Calculated properties

DFT-PBEsol predicts that KRb3Cl4F4 (space group Amm2) (+3.6% shear strain between [001] and [100]) has a minimum optical phonon frequency ω_min at the Γ point (imaginary modes negative) of 48.17 1/cm. LDA (VWN) gives TaNb2Au6 (space group R-3m) (at 2 GPa) a density of states N(E) averaged over approximately EF ± 0.2 eV of 0.297 states/eV per atom. rev-vdW-DF2 gives La6Zn4AlSi (space group I4/mmm) (remark: doubtful: it includes the strain energy of another functional's geometry) an E_f of -0.4 eV atom⁻¹. PET-MAD-S 1.6 (machine-learned potential) gives BaRaCaSO6 (space group F-43m) a bulk modulus B of 128 GPa. DFT-HSE06 predicts that Ba2ScAgO4 (space group P4/mmm) (remark: without LO-TO splitting) has a highest Γ-point phonon frequency of 605 1/cm. PET-OMat-S+D3(BJ) (machine-learned potential) predicts that In3GaSe3S (space group R3m) (at 1 GPa) has a minimum optical phonon frequency ω_min at the Γ point (imaginary modes negative) of 20.65 1/cm. DFT-PBEsol predicts that BaCa4Cd (space group P4/mmm) (+3% biaxial strain in the (001) plane, other dimensions held) has a density of states N(E) averaged over approximately EF ± 0.2 eV of 1.122 states/eV per atom, a strain energy of 8.843 meV per atom and an average in-plane stress (σxx + σyy)/2 (tensile > 0) of 1.170 GPa. DFT-HSE06 predicts that cobalt(II) metasilicate (space group Pmma) has a total magnetic moment per atom of 0.6 Bohr magnetons per atom. rMS-RPBEl gives In2TlAl2Sb5 (space group Imm2) (at 3 GPa) an average volume per atom of 32 Å3/atom. DFT-HSE06 predicts that ZrTaZn4 (space group F-43m) has a calculated band gap Eg of 0.0 eV. MACE-MPA-0 (machine-learned potential) gives TiNbRu3Ag (space group Amm2) a minimum optical phonon frequency ω_min at the Γ point (imaginary modes negative) of 84.38 1/cm. PET-OMat-S (machine-learned potential) predicts that RhPt2Zn (space group Cmmm) has an average volume per atom of 15 Å3/atom. WC predicts that TiTaO4 (space group I41md) has a total magnetic moment per atom of 0.2 Bohr magnetons per atom. mBEEF predicts that PbTi2SnO6 (space group Amm2) (+3.6% biaxial strain in the (001) plane) (remark: doubtful: it relaxed to a cell whose proportions differ from the given one's by over 8%) has an average volume per atom of 14 Å3/atom. DFT-r2SCAN gives Ra2LaMoO6 (space group Fm-3m) a density of states N(E) averaged over approximately EF ± 0.2 eV of 0.412 states/eV per atom, a G_Hill of 58.09 GPa, an E_Hill of 152.3 GPa, an elastic stiffness coefficient c11 of 255.3 GPa, an elastic stiffness coefficient c12 of 73.78 GPa and an elastic stiffness coefficient c44 of 42.74 GPa. GAM predicts that yttrium monoaluminate (space group P3m1) has a bulk modulus B of 57 GPa. Experimentally, YAlO3 (Pnma) has a bulk modulus of 192 GPa (isothermal equation of state from diffraction to 8.8 GPa). DFT (LDA) predicts that Mg2C3 (space group Pnnm) (-3.6% biaxial strain in the (001) plane) has a static dielectric constant ε0 of 10. DFT (LDA) predicts that Mg2Nb2IBr7 (space group Cm) has a density of states N(E) averaged over approximately EF ± 0.4 eV of 0.430 states/eV per atom. BLYP gives LaRuIrGa2 (space group I-4m2) an E_f of -0.6 eV atom⁻¹. DFT-r2SCAN predicts that RbKAu2SeS (space group Amm2) (-1% biaxial strain in the (001) plane) has an average volume per atom of 30 Å3/atom. DFT-PBEsol predicts that LaTaO4 (space group Cmc21) has an E_f of -3.3 eV atom⁻¹. DFT-r2SCAN gives K3GeSe3 (space group C2/m) (-1.2% biaxial strain in the (010) plane) a static dielectric constant ε0 of 8. DFT-r2SCAN predicts that YFe2Ga2C (space group P4/mmm) (+1.5% biaxial strain in the (001) plane) has a minimum optical phonon frequency ω_min at the Γ point (imaginary modes negative) of 133.9 1/cm. r²SCAN+SOC gives Ca3Li2Zn2P4 (space group P-3m1) an average volume per atom of 19 Å3/atom.